Simulation summary

PBE gives TlLu(PO4)2 (space group C2/m) (compare: mixture) a DFT-PBE atomic volume of 13.83 Å3/atom and a GGA-PBE formation energy E_form of -2.236 eV atom⁻¹. PBE gives Ta3C2N (space group P6_3/mmc) (compare: mixture) a DFT-PBE atomic volume of 11.12 Å3/atom and a GGA-PBE formation energy E_form of -0.767 eV atom⁻¹. PBE predicts that MgTa3H5 (space group Cm) (compare: mixture) has a DFT-PBE atomic volume of 9.59 Å3/atom and a GGA-PBE formation energy E_form of -0.170 eV atom⁻¹. PBE gives Y2Rh3Si (space group R-3m) (compare: mixture) a DFT-PBE atomic volume of 17.50 Å3/atom and a GGA-PBE formation energy E_form of -0.951 eV atom⁻¹. PBE predicts that RbOH·2H2O (space group P4mm) (compare: elements) has a DFT-PBE atomic volume of 10.85 Å3/atom and a GGA-PBE formation energy E_form of -1.163 eV atom⁻¹. In the lab, RbOH(H2O)2 (phase not stated) shows a formation enthalpy of -250.8 kcal/mol (298 K). PBE gives LaNi2SbO6 (space group P6_3/m) (compare: mixture) a DFT-PBE atomic volume of 13.68 Å3/atom, a GGA-PBE formation energy E_form of -1.645 eV atom⁻¹ and a PBE maximum on-site magnetic moment of 1.51 Bohr magnetons. PBE gives Sc2Hf5O13 (space group P1) (compare: mixture) a DFT-PBE atomic volume of 11.55 Å3/atom and a GGA-PBE formation energy E_form of -3.445 eV atom⁻¹. PBE gives Al5C3N (space group P63mc) (compare: mixture) a DFT-PBE atomic volume of 11.50 Å3/atom and a GGA-PBE formation energy E_form of -0.325 eV atom⁻¹. In the lab, it shows a volume of 11.22 Å³/atom (diffraction). PBE predicts that KBaNbO4 (space group C2/m) (compare: mixture) has a DFT-PBE atomic volume of 19.15 Å3/atom and a GGA-PBE formation energy E_form of -2.655 eV atom⁻¹. PBE gives RbAu (space group Pm-3m) (compare: elements) a DFT-PBE atomic volume of 36.91 Å3/atom and a GGA-PBE formation energy E_form of -0.272 eV atom⁻¹. Experimentally, RbAu (Pm-3m) has a volume of 34.64 Å³/atom (diffraction). PBE gives CsCuF3 (space group Pbcn) (compare: structure) a DFT-PBE atomic volume of 20.11 Å3/atom, a GGA-PBE formation energy E_form of -2.055 eV atom⁻¹ and a PBE maximum on-site magnetic moment of 0.69 Bohr magnetons. PBE predicts that CaSi(OH)6 (space group R3) (compare: mixture) has a DFT-PBE atomic volume of 8.72 Å3/atom and a GGA-PBE formation energy E_form of -1.652 eV atom⁻¹. PBE predicts that Ti2FeRh5B2 (space group P4/mbm) (compare: mixture) has a DFT-PBE atomic volume of 12.71 Å3/atom, a GGA-PBE formation energy E_form of -0.578 eV atom⁻¹ and a PBE maximum on-site magnetic moment of 3.10 Bohr magnetons.